{"compound": "ordered PbSn₃Se₂.₅S₁.₅", "space_group": "Cm, no. 8", "method": "r2SCAN+rVV10", "calculated band gap [eV]": 0.6}
{"compound": "YPdSn", "space_group": "P31m, no. 157", "system": "neutral missing Sn atom (VSn), 27-atom cell", "method": "r2SCAN", "average displacement of first-nearest-neighbor atoms away from the defect site [angstrom]": 0.096, "maximum host-atom displacement [angstrom]": 0.132}
{"compound": "AuBi", "system": "(001) film, about 12 Å thick, with Ag for the outermost Au", "method": "PBEsol", "nearest-neighbor distance averaged over all atoms [angstrom]": 2.828, "distance between the outermost atomic planes [angstrom]": 8.787, "distance from a substituent to the closest unsubstituted atom of the slab [angstrom]": 2.955}
{"compound": "KLiCrO₄ (100)", "space_group": "I-4, no. 82", "system": "5.5 Å film", "method": "HSE06", "ionization potential (IP) [eV]": 6.7}
{"compound": "Ba₂CaCu₂ZnO₆", "space_group": "P4/mmm, no. 123", "method": "PBEsol", "near-Fermi-level density of states (DOS, window half-width ≈ 0.4 eV) [states/eV per atom]": 0.128, "G_Hill [GPa]": 34.03, "VRH Young's modulus [GPa]": 90.49, "elastic constant C11 [GPa]": 197.7, "elastic constant C12 [GPa]": 84.33, "elastic constant C13 [GPa]": 37.69}
{"compound": "gallium(III) sulfide", "space_group": "I4₁md, no. 109", "system": "Ge substitutional on Ga (GeGa), 1 in 16", "method": "DD-r2SCANH", "remark": "doubtful", "calculated largest E_g near the Fermi energy [eV]": 1.774, "measured": "undoped Ga2S3 (Cc): band gap 3.2 eV"}
{"compound": "Y₄PdAg₂Ga", "space_group": "R-3m, no. 166", "method": "optB88-vdW", "near-Fermi-level density of states (DOS, window half-width ≈ 0.2 eV) [states/eV per atom]": 0.706}
{"compound": "trititanium aluminide (100)", "space_group": "Pmmn, no. 59", "system": "9.2 Å film", "method": "LDA", "electron work function [eV]": 4.6}
{"compound": "Ca2LaIr", "space_group": "Pnma", "method": "PBEsol", "remark": "without LO-TO splitting", "maximum zone-center phonon frequency (no LO-TO splitting) [cm-1]": 214}
{"compound": "TaWMo₅", "space_group": "I4mm, no. 107", "system": "Ti substitutional on Mo (TiMo) (site 1 of 5), 1 in 25", "method": "HSE06", "substitutional energy [eV]": 0.3}
{"compound": "tetragonal lanthanum vanadate", "space_group": "I4₁/amd, no. 141", "system": "In substitutional on vanadium (In_V), 1 in 6", "method": "r2SCAN", "remark": "doubtful: the moment doesn't fit the electron count, so bands are partly filled on this k-mesh", "calculated largest E_g near the Fermi energy [eV]": 3.246, "calculated energy gap between occupied and unoccupied states [eV]": 0.000, "measured": "undoped LaVO4 (monoclinic monazite, P21/c): band gap 3.5 eV (powder)"}
{"compound": "CoNi3Cu2Al6", "space_group": "P4mm", "system": "Au substituting for Ni (site 2 of 3), 16.7% Au", "method": "BLYP", "near-Fermi-level density of states (DOS, window half-width ≈ 0.4 eV) [states/eV per atom]": 0.339, "spin polarization P close to the Fermi level [%]": 2.81, "total spin magnetic moment of the cell [μB]": 0.663, "maximum atom-resolved spin moment [μB]": 0.356}
{"compound": "Au₃Ag₁₂Cu", "space_group": "P4/mmm, no. 123", "system": "Hg substitutional on Au (HgAu) (site 1 of 2), 1 in 6", "method": "PBEsol", "near-Fermi-level density of states (DOS, window half-width ≈ 0.4 eV) [states/eV per atom]": 0.281}
{"compound": "Ca₃MgPd₈", "space_group": "P1, no. 1", "system": "neutral missing Ca atom (VCa) (next to 4 Ca and 12 Pd), 36-atom cell", "method": "r2SCAN", "average displacement of first-nearest-neighbor atoms away from the defect site [angstrom]": -0.062, "maximum host-atom displacement [angstrom]": 0.477}
{"compound": "HfTi₂NbN₄", "space_group": "P4mm, no. 99", "system": "neutral missing Ti atom (VTi) (site 1 of 2), 32-atom cell", "method": "optPBE-vdW", "near-Fermi-level density of states (DOS, window half-width ≈ 0.4 eV) [states/eV per atom]": 0.399}
{"compound": "Sc₂C₃N₆", "space_group": "R-3c, no. 167", "system": "Pb substitutional on Sc (PbSc), 1 in 8", "method": "PBEsol", "total spin magnetic moment of the cell [μB]": 0.998, "maximum atom-resolved spin moment [μB]": 0.140}
{"compound": "LaNiCuAl₂", "space_group": "P4/nmm, no. 129", "method": "SevenNet-0 (machine-learned potential)", "lowest zone-center optical phonon frequency (negative if imaginary) [cm-1]": 51.08}
{"compound": "LaMn₂GeSi (100)", "space_group": "I4mm, no. 107", "system": "6.0 Å film", "method": "r2SCAN", "remark": "doubtful", "electron work function [eV]": 3.9}
{"compound": "MgMn2F6", "space_group": "R-3", "method": "MACE-MPA-0 (machine-learned potential)", "lowest zone-center optical phonon frequency (negative if imaginary) [cm-1]": 106.9}
{"compound": "Ti₂W₁₀AlCu₃", "space_group": "Fmm2, no. 42", "method": "BEEF-vdW", "remark": "doubtful: it includes the strain energy of another functional's geometry", "alloy formation enthalpy from the P-4m2 parent compounds TiW₅Al₂ and TiW₅Cu₂ [meV atom⁻¹]": 11.03}
{"compound": "ordered Sn₀.₄Ge₀.₂Si₀.₄", "space_group": "P-1, no. 2", "method": "PBEsol", "unit-cell parameter a [angstrom]": 4.164, "length of lattice vector b [angstrom]": 5.950, "c [angstrom]": 11.00}
{"compound": "Cd3Hg2Te5", "space_group": "Imm2", "system": "(100) surface, 6.9 Å film", "method": "r2SCAN", "conduction band minimum below the vacuum level [eV]": 3.8}
{"compound": "Nb2PtPd9", "space_group": "P4/mmm", "system": "In substituting for Pd (site 3 of 4), 1 in 18", "method": "PBEsol", "near-Fermi-level density of states (DOS, window half-width ≈ 0.4 eV) [states/eV per atom]": 0.751}
{"compound": "MgTi₂Sn", "space_group": "P4/mmm, no. 123", "system": "Pb substitutional on Mg (PbMg), 1 in 8", "method": "WC", "near-Fermi-level density of states (DOS, window half-width ≈ 0.4 eV) [states/eV per atom]": 1.000}
{"compound": "La₄HfAs₅ (100)", "space_group": "I4, no. 79", "system": "14.1 Å film", "method": "optB88-vdW", "remark": "doubtful: it includes the strain energy of another functional's geometry", "surface energy per unit area [J/m2]": 1.1}
{"compound": "Ti₅CN₄ (110)", "space_group": "I4/mmm, no. 139", "system": "4.2 Å film", "method": "PET-MAD-S 1.6 (machine-learned potential)", "surface energy per unit area [J/m2]": 1.7}
{"compound": "Ti₂Si₃", "space_group": "Fmmm, no. 69", "system": "Sc substitutional on Ti (ScTi) (11-fold site), 1 in 12", "method": "r2SCAN+SOC", "substitutional energy [eV]": -0.3}
{"compound": "Sr4AuN2I", "space_group": "R-3m", "system": "Se substituting for I, 1 in 4", "method": "r2SCAN+D4", "remark": "doubtful: it includes the strain energy of another functional's geometry", "substitutional energy [eV]": 1.2}
{"compound": "Fe₅Si₃", "space_group": "P6₃/mcm, no. 193", "system": "Pd substitutional on Si (PdSi), 16.7% Pd", "method": "r2SCAN", "near-Fermi-level density of states (DOS, window half-width ≈ 0.4 eV) [states/eV per atom]": 0.613, "spin polarization P close to the Fermi level [%]": -52.34, "total spin magnetic moment of the cell [μB]": 21.8, "maximum atom-resolved spin moment [μB]": 2.744}
{"compound": "MgCd₂S₃ (001)", "space_group": "Immm, no. 71", "system": "11.3 Å film", "method": "r2SCAN+rVV10", "conduction band minimum below the vacuum level [eV]": 4.7}
{"compound": "clinopyroxene MgGeO3", "space_group": "C2/c", "system": "Si substituting for Ge, 1 in 8", "method": "PBEsol+D3", "remark": "doubtful: it includes the strain energy of another functional's geometry", "substitutional energy [eV]": -3.4}
{"compound": "ZrNiSi₂ (001)", "space_group": "Cmcm, no. 63", "system": "9.6 Å film", "method": "HISS", "calculated band gap [eV]": 0.0}